DFT results

[r2SCAN] SrRuO3 in P21/m (remark: doubtful): hole effective mass mh* harmonically averaged over directions = 0.975 m₀
[PET-OMat-S (machine-learned potential)] Sn3In3Pd4 in P2/c, No. 13: modulus of rigidity (Hill average) = 21.36 GPa, isotropic Young's modulus in the Voigt–Reuss–Hill (VRH) scheme = 58.80 GPa, Poisson's ratio (Hill) = 0.377, longitudinal sound velocity vl (polycrystalline) = 3.500 km/s, polycrystalline shear wave velocity = 1.558 km/s, Debye temperature from elastic constants = 188.9 K
[HSE06] ZrCdCu2Te4 in Aem2, No. 39: ΔHf = -0.44 eV per atom
[HSE06] In6CoLa in P4/mmm, No. 123: ΔHf = -0.16 eV per atom
[SCAN+rVV10] ordered HfSe0.5Te0.25S1.25 in Cm, No. 8: calculated min. direct gap = 0.635 eV
[PBEsol+DMFT] CoLa in P6_3/mmc, No. 194, +1% (0001) biaxial strain, out-of-plane dimension fixed: largest persistent d-electron local moment in the paramagnet = 0.456 μB, largest instantaneous d-electron local moment = 1.480 μB, mass enhancement factor = 1.810
[PBEsol] Ga2NbTi2 in P4/mbm, No. 127 (remark: without LO-TO splitting): highest optical phonon frequency at Γ = 338 cm^-1
[rev-vdW-DF2] BiAuCa in P6_3/mmc, No. 194: average volume per atom = 27.7 Å³/atom [expt.: BiAuCa (F-43m): volume 26.80 Å³/atom (diffraction)]
[PBEsol] C15 Fe2Zr in Fd-3m, No. 227, -0.5% (001) biaxial strain: density of states within about 0.2 eV of the Fermi energy = 0.909 states/eV per atom, spin polarisation of the electronic states near the Fermi level = -18.99 %, largest atomic spin magnetic moment = 1.695 μB, energy difference ΔE with respect to the unstrained lattice = 0.572 meV atom⁻¹, mean biaxial stress (tension positive) = -1.187 GPa [expt.: unstrained Fe2Zr (MgCu2 type, Fd-3m): ordered moment 1.56 μB (for Fe)]
[PBEsol] PbFeTi in Cmcm, No. 63: average volume per atom = 16.1 Å³/atom
[AM05] ordered Ta0.5Nb0.5N in P-3m1, No. 164, +1.5% (11-20) biaxial strain: density of states within about 0.2 eV of the Fermi energy = 0.240 states/eV per atom, energy difference ΔE with respect to the unstrained lattice = 9.452 meV atom⁻¹, mean biaxial stress (tension positive) = 9.870 GPa
[r2SCAN-L] wurtzite ZnSe in P6_3mc, No. 186: ΔHf = -0.79 eV per atom [expt.: ZnSe (stilleite, F-43m): formation enthalpy -39.1 kcal/mol (298 K)]